## Ca3Sn2PbTe6 [C2/m], +1% biaxial strain in the (001) plane, other dimensions held
DD-r2SCANH+SOC results
theoretical band gap: 0.25 eV

## Ba<sub>2</sub>Sr<sub>2</sub>P<sub>2</sub>O [I4/mmm], +1% biaxial strain in the (001) plane
evGW0@r2SCAN results
theoretical band gap: 1.48 eV

## HfTi2C3 [P-3m1], at 15 GPa
WC results
theoretical band gap: 0.00 eV

## SrMg<sub>2</sub>P<sub>2</sub>O<sub>8</sub> [R-3], on the lattice of BaMg2P2O8
HSE results
theoretical band gap: 7.04 eV

## CaMgAg<sub>4</sub>Se<sub>8</sub> [I-4]
r2SCAN+SOC results
theoretical band gap: 0.00 eV

## TaRhRu<sub>2</sub> [I-4m2], on the lattice of TaRhCu2
GGA-PBEsol results
theoretical band gap: 0.00 eV

## Cs<sub>2</sub>KInCl<sub>4</sub> [P2/m]
HSE results
theoretical band gap: 4.05 eV

## half-Heusler ZrCoBi, +2% uniaxial strain along [110], other dimensions held
LDA results
theoretical band gap: 1.00 eV

## Mg<sub>2</sub>Cd<sub>3</sub>S<sub>5</sub> [R-3m]
HSE results
theoretical band gap: 1.81 eV

## As<sub>2</sub>Se<sub>3</sub> [R-3m]
HSE06+D3 results
theoretical band gap: 0.85 eV
experiment: As2Se3 (amorphous): optical gap 1.76 eV (298 K, Tauc gap)

## InGaTeS<sub>5</sub> [P1]
TM results
theoretical band gap: 1.81 eV

## β-Mg<sub>2</sub>Si, at 6 GPa
HSE results
theoretical band gap: 0.48 eV
experiment: Mg2Si (Fm-3m) at ambient pressure: band gap 0.77 eV (extrapolated to 0 K)

## MgZn<sub>4</sub>HgSe<sub>4</sub>Te<sub>2</sub> [Cm]
sX-LDA results
theoretical band gap: 1.49 eV

## ReNbB2 [Amm2]
r²SCAN results
theoretical band gap: 0.00 eV

## AgCaAsS<sub>4</sub> [I-4]
revPBE0 results
theoretical band gap: 3.49 eV

## KTlS [P3m1]
DD-RSH-CAM results
theoretical band gap: 2.79 eV